SnSi5C3Ge3 in Pmm2, #25, substitutional P impurity at the C site (P(C)) (site 1 of 3), 1 in 12
functional: r2SCAN+SOC
electronic DOS in a window of about ±0.4 eV centered on the Fermi energy: 0.096 states/eV per atom

NaAgV2O4F4 in P2/c, #13, neutral vacant Ag site (Va(Ag)), 48-atom cell, from the pure elements
functional: HSE06
remark: doubtful: it includes the strain energy of another functional's geometry
energy of formation: 1.85 eV

IrRhZnAl (110) surface in F-43m, #216, 6.3 Å film
functional: HSE06
remark: doubtful
electronic DOS in a window of about ±0.2 eV centered on the Fermi energy: 0.359 states/eV per atom

TiTaNbRh (110) surface in F-43m, #216, 4.5 Å film
functional: GAM
remark: doubtful
electronic DOS in a window of about ±0.2 eV centered on the Fermi energy: 1.013 states/eV per atom

Mg4RhNi (100) surface in I422, #97, 9.3 Å film
functional: r²SCAN
E_vac − EF: 3.45 eV

MnBiVO5 in P-1, #2, substitutional Sn impurity at the vanadium site (Sn(V)), 1 in 4
functional: HSE06
theoretical largest gap near EF: 2.534 eV
theoretical HOMO-LUMO energy gap ΔEHL: 2.534 eV
total magnetic moment per cell: 1 μB
largest atomic spin magnetic moment: 4.377 μB
observed: undoped MnBiVO5 (P-1): band gap = 1.8 eV (powder, diffuse reflectance)

TiVGe (001) surface in P4/nmm, #129, 7.0 Å film
functional: PBEsol
γ_surf: 2.14 J/m2

NiAgCu2In2 in P3m1, Cd substituting for Ag, 1 in 6
functional: r2SCAN+SOC
substitutional energy: -0.06 eV

Cs2GeP2 in Ibam, neutral P vacancy, 30-atom cell
functional: HSE06
theoretical largest gap near EF: 0.880 eV
theoretical HOMO-LUMO energy gap ΔEHL: 0.880 eV
total magnetic moment per cell: 1 μB
largest atomic spin magnetic moment: 0.167 μB

VW2Si6 in C222, #21
functional: PBEsol
remark: without LO-TO splitting
highest optical phonon frequency at Γ: 451 cm⁻¹

Na2MnGeO4 in Pc
functional: r2SCAN+rVV10
largest atomic spin magnetic moment: 4.173 μB

Ti3CuAg2S8 in R-3m, #166
functional: PET-MAD-S 1.6 (machine-learned potential)
G_VRH: 10.28 GPa
Young's modulus (Voigt–Reuss–Hill average): 29.64 GPa
second-order elastic constant C11: 122.1 GPa
second-order elastic constant C12: 64.09 GPa
second-order elastic constant C13: 63.71 GPa
second-order elastic constant C33: 133.4 GPa

La3Ni4Ga2 in C2/m, #12, substitutional Cd impurity at the Ga site (Cd(Ga)), 1 in 6
functional: r2SCAN+SOC
electronic DOS in a window of about ±0.4 eV centered on the Fermi energy: 0.744 states/eV per atom

W2Ir9Pt in P4/mmm, #123
functional: PBEsol
electronic DOS in a window of about ±0.4 eV centered on the Fermi energy: 0.664 states/eV per atom

Zn5S2SeTe2 in I-4m2
functional: HSE06
lattice parameter a: 4.094 Å
unit-cell parameter c: 28.64 Å

Zn4Ag3 in I4/mmm, #139
functional: r²SCAN
theoretical band gap: 0.00 eV